Computed values

NaC5H2O5N3·2H2O (P21/m) / DD-RSH-CAM / calculated DD-RSH-CAM band gap 5.43 eV
ordered MgTe<sub>0.8</sub>Se<sub>0.2</sub> (P3m1) / DD-RSH-CAM / calculated DD-RSH-CAM band gap 3.39 eV
ZnAlSbTe (R3m) / DD-RSH-CAM / calculated DD-RSH-CAM band gap 2.28 eV
Ag<sub>2</sub>SnSeS<sub>2</sub> (Cmc2<sub>1</sub>) / DD-RSH-CAM / calculated DD-RSH-CAM band gap 1.48 eV
wurtzite-derived BeSiN<sub>2</sub>, atoms: as cut / DD-RSH-CAM / calculated DD-RSH-CAM band gap 7.50 eV
Li<sub>2</sub>GeO<sub>3</sub> (Cmc2<sub>1</sub>) / DD-RSH-CAM / calculated DD-RSH-CAM band gap 8.23 eV; vs measured: optical gap = 6.0 eV
C-type Sc<sub>2</sub>O<sub>3</sub> / DD-RSH-CAM / calculated DD-RSH-CAM band gap 7.24 eV; vs measured: band gap = 6.0 eV (approximate)
B3 AlSb / DD-RSH-CAM / calculated DD-RSH-CAM band gap 1.81 eV; vs measured: band gap = 1.62 eV (cubic, 298 K)
AgPF6 (Fm-3m) / DD-RSH-CAM / calculated DD-RSH-CAM band gap 10.44 eV
CaSnO3 (R-3) / DD-RSH-CAM / calculated DD-RSH-CAM band gap 6.39 eV; vs measured: band gap = 4.4 eV (powder, optical absorption)
Zn2SiS4 (I-4) / DD-RSH-CAM / calculated DD-RSH-CAM band gap 4.45 eV
GaAlN2 (P3m1), atoms: as cut / DD-RSH-CAM / calculated DD-RSH-CAM band gap 4.92 eV
ordered Mg<sub>0.2</sub>Zn<sub>0.8</sub>Te (I-4) / DD-RSH-CAM / calculated DD-RSH-CAM band gap 2.88 eV
diopside (CaMgSi2O6) (C2/c) / DD-RSH-CAM / calculated DD-RSH-CAM band gap 9.26 eV
Bi<sub>2</sub>In<sub>4</sub>S<sub>9</sub> (P2<sub>1</sub>/m) / DD-RSH-CAM / calculated DD-RSH-CAM band gap 2.66 eV
BiSbS3 (Pnma) / DD-RSH-CAM / calculated DD-RSH-CAM band gap 1.51 eV
hexagonal CdS / DD-RSH-CAM / calculated DD-RSH-CAM band gap 2.87 eV; vs measured: band gap = 2.42 eV (wurtzite, at Γ)
ordered MgSe<sub>0.5</sub>S<sub>0.5</sub> (P-4m2) / DD-RSH-CAM / calculated DD-RSH-CAM band gap 4.78 eV
Na<sub>3</sub>Mg<sub>2</sub>SbS<sub>6</sub> (C2/m) / DD-RSH-CAM / calculated DD-RSH-CAM band gap 2.68 eV
K2NiF4-type Ba<sub>2</sub>ZrO<sub>4</sub> / DD-RSH-CAM / calculated DD-RSH-CAM band gap 5.93 eV
rock-salt MgSe / DD-RSH-CAM / calculated DD-RSH-CAM band gap 3.10 eV; vs measured: MgSe (zinc blende, F-43m): band gap = 4.05 eV (300 K)
SnBrF (P4/nmm) / DD-RSH-CAM / calculated DD-RSH-CAM band gap 3.24 eV
TlPO4 (Cmcm) / DD-RSH-CAM / calculated DD-RSH-CAM band gap 4.13 eV
zinc-blende InSb (F-43m) / DD-RSH-CAM / calculated DD-RSH-CAM band gap 0.68 eV; vs measured: band gap = 0.16 eV
MgGa2SnN4 (I-42m) / DD-RSH-CAM / calculated DD-RSH-CAM band gap 2.82 eV
LiGaO2 (Pna21) / DD-RSH-CAM / calculated DD-RSH-CAM band gap 7.17 eV; vs measured: band gap = 5.6 eV (orthorhombic)
Ca<sub>3</sub>In<sub>2</sub>O<sub>6</sub> (I4/mmm) / DD-RSH-CAM / calculated DD-RSH-CAM band gap 3.61 eV
Na3Ca2BiO6 (Fddd) / DD-RSH-CAM / calculated DD-RSH-CAM band gap 4.87 eV
Tb(SeO<sub>3</sub>)Br (Pnma) / DD-RSH-CAM (remark: 4f levels left out) / calculated DD-RSH-CAM band gap 7.03 eV
C<sub>2</sub>N<sub>2</sub> (Pbca), against: Si / DD-RSH-CAM / calculated DD-RSH-CAM band gap 8.52 eV
BiHg<sub>4</sub>Se<sub>2</sub>Cl<sub>5</sub> (P2<sub>1</sub>/c) / DD-RSH-CAM / calculated DD-RSH-CAM band gap 3.60 eV; vs measured: band gap = 2.53 eV (powder, diffuse reflectance)
CaSnBr4 (C2/m) / DD-RSH-CAM / calculated DD-RSH-CAM band gap 4.18 eV